Simulation summary

## CsAlCl3 [R-3m]
HSE06 results
computed band gap: 4.94 eV

## MgTiO2 [R-3m]
r2SCAN results
computed band gap: 0.00 eV

## Mn4SnTe2 [I4/mmm]
HSE06 results
computed band gap: 1.17 eV

## VO(PO4) (vanadyl phosphate) [Cmcm]
r2SCAN results
computed band gap: 0.84 eV

## CdBe2O3 [P-421m]
r2SCAN results
computed band gap: 0.34 eV

## Pt3In2As4 [Pca21], spin-paired calculation
r²SCAN+rVV10 results
computed band gap: 0.00 eV

## NaYS2 (sodium yttrium sulfide) [R-3m]
HSE06 results
computed band gap: 3.27 eV
experimental value: NaYS2 (R-3m): band gap 4.01 eV (doped, band edge in photoluminescence excitation)

## rock-salt CdS [Fm-3m]
HSE06 results
computed band gap: 1.24 eV
experimental value: CdS (hexagonal (greenockite)): band gap 2.42 eV (direct)

## La3PdAlS7 [P63]
HSE06 results
computed band gap: 1.30 eV

## AgBI4 [Cmcm]
r2SCAN results
computed band gap: 1.70 eV

## GeRuO4 [C2/m]
r2SCAN results
computed band gap: 0.12 eV

## MgZn3Se4 [Pmn21]
r2SCAN results
computed band gap: 2.24 eV

## La2ZnNiS5 [Ima2]
r²SCAN+rVV10 results
computed band gap: 0.40 eV

## AlSCl7 (trichlorosulfonium tetrachloroaluminate) [Pc]
HSE06 results
computed band gap: 4.02 eV

## YTi7O12 [C2/c]
r²SCAN+U results
computed band gap: 0.93 eV

## CuPtMo2S6 [P2/m]
r²SCAN+rVV10 results
computed band gap: 0.00 eV

## RaAg2Au4 [C2/c]
r2SCAN results
computed band gap: 0.00 eV

## MgAl2GeC3 [Pnma]
r2SCAN results
computed band gap: 2.08 eV

## AuNbSbTe4 [P3]
r²SCAN+rVV10 results
computed band gap: 0.00 eV

## Ni6CoMn8O23F [P1]
HSE06 results
computed band gap: 2.54 eV

## V4Fe3Si [Fmm2]
r2SCAN results
computed band gap: 0.00 eV

## Cr2Si [Pmmn]
r2SCAN results
computed band gap: 0.00 eV

## Rb2AgO(NO3) [Pmm2]
HSE06 results
computed band gap: 1.61 eV

## Ni2GaAlS5 [Pmc21]
r²SCAN+rVV10 results
computed band gap: 0.00 eV